DFT results

- CaMn2V2O7 (space group Cmc21): PBE+U formation energy -2.51 eV/atom
- hexagonal Hf₃Al₃C₅ (space group No. 194), (0001)-plane biaxial strain: +2%, cell clamped out of plane: DFT (r2SCAN) density of states within about 0.4 eV of the Fermi level 0.080 states/eV per atom, energy relative to the unstrained cell 16.34 meV/atom, mean in-plane stress, positive in tension 10.53 GPa
- orthorhombic EuPdAl₄ (space group No. 51): PBE+U volume 19.6 Å³/atom
- orthorhombic calcium sulphate (CaSO₄) (space group No. 31): SevenNet-l3i5 (machine-learned potential) volume 13.7 Å³/atom; vs lab value: CaSO4 (Cmcm): volume = 12.73 Å³/atom (diffraction)
- rhombohedral Pb₇S₄Se₃ (space group No. 160): DFT (r2SCAN) (remark: doubtful) mean electron effective mass 0.17 m_e
- Sc5AlN6 (space group C2/m), +1.6% biaxial strain in the (001) plane, other dimensions held: DFT-PBE energy relative to the unstrained cell 7.920 meV/atom, mean in-plane stress, positive in tension 7.243 GPa
- wurtzite MgTe (space group P63mc), +3% uniaxial strain along [1-100]: r2SCAN+rVV10 volume 33.7 Å³/atom; vs lab value: unstrained MgTe (P63mc): volume = 32.42 Å³/atom (diffraction)
- ZnCdO2 (space group P4/mmm), at 6 GPa: DFT-PBEsol change in volume -3.373 %
- orthorhombic ordered Hf₀.₂₅Ti₀.₇₅O₂ (space group No. 21), +0.75% [100] uniaxial strain: DFT-PBEsol longest distance from Ti to its first shell of neighbours 2.046 Å, mean transverse strain -0.318 %
- trigonal CuCdInO₃ (space group No. 156), at 10 GPa: DFT (r2SCAN) change in volume -6.516 %
- CdZn5S6 (space group P3m1), at 1 GPa: GLLB-SC mean electron effective mass 0.21 m_e
- trigonal Zr₁₀AlIn₆Sn (space group No. 162): DFT-PBEsol volume 21.3 Å³/atom
- Ce3ZrO8 (space group P4/mmm), started as P4/mmm: DFT (r2SCAN) (remark: doubtful: it includes the strain energy of another functional's geometry) formation energy -3.69 eV/atom
- rhombohedral Pb₆SnS₇ (space group No. 148): SevenNet-0 (machine-learned potential) volume 26.8 Å³/atom
- rhombohedral Hf₄WC₅ (space group No. 166): DFT-PBEsol formation energy -0.83 eV/atom
- GaAl2As3 (space group P3m1): GW (G₀W₀@PBE) theoretical smallest direct gap 1.963 eV
- NiO, sheet, -2% biaxial strain in its plane: hybrid DFT (HSE06) (remark: doubtful: the cells may be in different spin or electronic states, so their differences needn't come from the stated change) net magnetic moment 0.00 μB/atom
- monoclinic TiRuO₃ (space group No. 9): DFT (r2SCAN) mean electron effective mass 1.41 m_e
- monoclinic HfMoSe₂Te₂ (space group No. 10): rVV10 volume 25.9 Å³/atom
- orthorhombic Sr₂ZrSnO₆ (space group No. 25): rigid-ion Morse (force field) (remark: doubtful) bulk modulus 168 GPa
- trigonal ordered Sn₀.₂₅Ge₀.₇₅ (space group No. 156): LAK (remark: doubtful: it includes the strain energy of another functional's geometry) formation energy 0.10 eV/atom
- tetragonal vanadium monoxide (VO) (space group No. 139): MACE-MPA-0 (machine-learned potential) volume 11.0 Å³/atom; vs lab value: VO (Fm-3m): volume = 8.57 Å³/atom (diffraction)
- CoFe2O4 (space group Fd-3m), +1.5% biaxial strain in the (001) plane: DFT-PBE theoretical band gap 0.00 eV
- WMoO6 (space group Pmm2), +2% biaxial strain in the (010) plane, other dimensions held: mBJ theoretical smallest direct gap 1.536 eV